DFT results

* BrClNa2 (R-3m), (10-10) biaxial strain, ε = +1%: PBE lowest q = 0 optical phonon frequency ν_opt (minus sign if imaginary) 81.54 cm⁻¹, average electronic part of the relative permittivity 2.657, n_avg (long-wavelength limit, mean over directions) 1.630
* MgO3Zn2 (P3m1), P3m1 ordered phase, 17% dissimilar pairs: MACE-MPA-0+D3(BJ) (machine-learned potential) E − E(P3m1 order, 33% unlike pairs) 1.737 meV/atom
* W2MoReS8 (P3m1): PBE+D3(BJ) lattice parameter a 3.149 Å, cell parameter along the c axis 24.06 Å, density 7.285 g/cm³, ⟨d_NN⟩ 2.402 Å
* BaHf3O6 (P4/mmm), in the BaTi3O6 lattice: PBE density of states within about 0.2 eV of the Fermi energy 0.462 states/eV per atom
* ZrPt (Cmcm): PET-MAD-S 1.6 (machine-learned potential) volume 19 Å^3/atom; vs expt.: ZrPt (Pm-3m): volume 18.13 Å³/atom (diffraction)
* Te2Zr (P-3m1): PBE+D3(BJ) Θ_D (elastic) 209.8 K
* T-CuLa2O4 (I4/mmm): PBEsol volume 13 Å^3/atom; vs expt.: CuLa2O4 (Cmce): volume 13.58 Å³/atom (diffraction)
* PdPtSi (Pm), +2.25% equibiaxial strain in (001), other strain components zero: PBEsol ⟨d_NN⟩ 2.457 Å, minimum first-shell coordination distance d_min of Pt 2.389 Å, distance from platinum to the furthest atom in its first coordination sphere 2.975 Å
* Ag2NiSn (Pm), +3.6% equibiaxial strain in (001), other strain components zero: PBE density of states within about 0.2 eV of the Fermi energy 0.423 states/eV per atom, elastic strain energy 22.42 meV/atom, average in-plane stress (tensile positive) 5.174 GPa
* HfO7SnSr3 (I4mm): r²SCAN (remark: doubtful: it includes the strain energy of another functional's geometry) E_form -3.1 eV atom⁻¹
* CdHgTe2 (P3m1), -2% uniaxial strain along [11-20]: Stillinger-Weber (force field) elastic strain energy 2.039 meV/atom, axial stress under uniaxial loading (tensile positive) -0.983 GPa
* Hf3Se4Te4Zr, nanosheet, both in-plane lattice constants changed by +1.5%: PBE electron affinity χ 4.8 eV